Calculations on ordered Sn0.5GeSi1.5N4 (Pm) (pressurized to 15 GPa) with PET-OMat-S (machine-learned potential) yield an atomic volume of 11.1 A^3/atom.

Calculations on elemental selenium (C2/m) with r²SCAN+D4 yield a total energy with respect to the P3221 structure of 199.2 meV per atom.

With DFT (PBEsol), we obtain for CoCu3Al5 (P2/m) (pressurized to 2 GPa) an atomic volume of 14.9 A^3/atom.

With PW91, we obtain for GaBP2 (R3m) a directional harmonic mean hole mass ⟨1/mh*⟩⁻¹ of 0.276 m₀, an isotropic shear modulus μ (Hill approximation) of 73.51 GPa, a Young's modulus (Voigt–Reuss–Hill average) of 176.9 GPa, an elastic stiffness constant C11 of 191.9 GPa and an elastic stiffness constant C12 of 44.67 GPa.

With Stillinger-Weber (force field), we obtain for ordered HgS0.25Se0.75 (Cm) an isotropic shear modulus μ (Hill approximation) of 20.00 GPa and a Young's modulus (Voigt–Reuss–Hill average) of 53.56 GPa.

Calculations on Bi2Sb4Se2Te7 (Cm) (biaxially strained by +3% in the (100) plane) with PET-MAD-S 1.6+D3(BJ) (machine-learned potential) yield an energy difference ΔE with respect to the unstrained lattice of 9.276 meV per atom and a half-trace of the in-plane stress tensor (compression negative) of 1.373 GPa.

Calculations on Ga3AsSb2 (P3m1) (lattice fixed to that of Al3AsSb2) with DFT (PBE) yield a calculated band gap of 0.00 eV.

With r2SCAN meta-GGA, we obtain for Rb2HgF4 (I4/mmm) (pressurized to 1.5 GPa) a calculated minimum direct band gap of 3.915 eV.

With PET-OMat-S (machine-learned potential), we obtain for TaNb3As2Bi2 (Pmm2) a lowest zone-center optical phonon frequency (negative if imaginary) of 47.06 cm^-1.

Calculations on AgTaO3 (R-3c) with r2SCAN meta-GGA yield a calculated band gap of 2.24 eV.

With revPBE, we obtain for V2TaCrC4 (C2/m) a mean density of states in a window of roughly ±0.2 eV centred on EF of 0.415 states/eV per atom, a spin polarization near the Fermi level of -12.81 % and a maximum spin magnetic moment on a single atom of 1.756 Bohr magnetons.

Calculations on ordered Sn0.5Ge0.5Te (R-3m) with DFT (PBEsol) yield an atomic volume of 28.2 A^3/atom.

Calculations on InGaAl8P10 (Cm) with GFN1-xTB (tight binding) yield a lowest zone-center optical phonon frequency (negative if imaginary) of 54.31 cm^-1.

Calculations on NiFe (C2/m) (biaxially strained by +1.5% in the (100) plane) with DFT (PBE) yield a distance from Fe to its farthest first-shell neighbor of 2.591 Å and an ε⊥ (normal to the (100) plane) of -0.952 %.

With DFT (PBEsol), we obtain for WVN2 (P4/mmm) (remark: doubtful) a magnetic moment per atom of 0.15 Bohr magnetons per atom.

Calculations on Ni6GeSi2 (P-62m) with SevenNet-0 (machine-learned potential) yield an elastic stiffness constant C44 of 68.29 GPa, a Poisson's ratio (Voigt–Reuss–Hill average) of 0.391, a polycrystalline longitudinal sound velocity of 5.584 km s⁻¹, a transverse wave speed cT in a polycrystalline solid of 2.359 km s⁻¹ and a Debye temperature from elastic constants of 351.8 K.

Calculations on Mg2TiSiO6 (R3) with SevenNet-0+D3(BJ) (machine-learned potential) yield a ΔHf of -2.92 eV atom⁻¹.

Calculations on Sr2CuWS6 (Fm-3m) with DFT (PBE) yield a density of 4.709 g cm⁻³, a mean nearest-neighbour (NN) spacing of 2.577 Å, a cell parameter a of 9.537 Å and a mean S-site bond distance (CN = 2) of 2.384 Å.

Calculations on wurtzite BP (P63mc) with HSE06 hybrid DFT yield a calculated minimum direct band gap of 3.671 eV. Experimentally, BP (F-43m) has a smallest direct gap of 4.25 eV (film, photo- and electroreflectance).

With PBE+D3(BJ), we obtain for CuSnO2 (P4mm) a cell parameter a of 3.858 Å, a length of lattice vector c of 4.044 Å, a density of 5.909 g cm⁻³, a mean nearest-neighbour (NN) spacing of 2.035 Å, a shortest O–neighbor distance in the first coordination shell of 1.960 Å and a distance from O to its farthest first-shell neighbor of 1.960 Å.

Calculations on RbW2O6 (Fd-3m) (-1.6% biaxial strain in the (001) plane) with DFT-LDA yield a density of 6.939 g cm⁻³, a mean nearest-neighbour (NN) spacing of 2.044 Å, a shortest O–neighbor distance in the first coordination shell of 1.900 Å, a distance from O to its farthest first-shell neighbor of 1.914 Å and an ε⊥ (normal to the (001) plane) of 1.159 %.

Calculations on TaVN (P3m1) (lattice fixed to that of TaNbN) with DFT (PBE) yield a mean density of states in a window of roughly ±0.2 eV centred on EF of 0.540 states/eV per atom, a mean Fermi speed of 4.092 10⁵ m/s, an unscreened plasma energy averaged over polarisation directions of 4.407 eV, an ab-plane unscreened plasma frequency of 4.320 eV, an unscreened plasma frequency along c of 4.576 eV and a ρ × λ (directional average) of 11.65 10⁻¹⁶ Ω m².

With SevenNet-l3i5 (machine-learned potential), we obtain for BaPbSn2O6 (Amm2) (biaxially strained by +3% in the (001) plane) an atomic volume of 15.1 A^3/atom.

With DFT-LDA, we obtain for Hg11Ga4P4Cl16 (C2/m) (-1% uniaxial strain parallel to [001]) an energy difference ΔE with respect to the unstrained lattice of 0.290 meV per atom and a uniaxial stress (+ tensile, − compressive) of -0.241 GPa.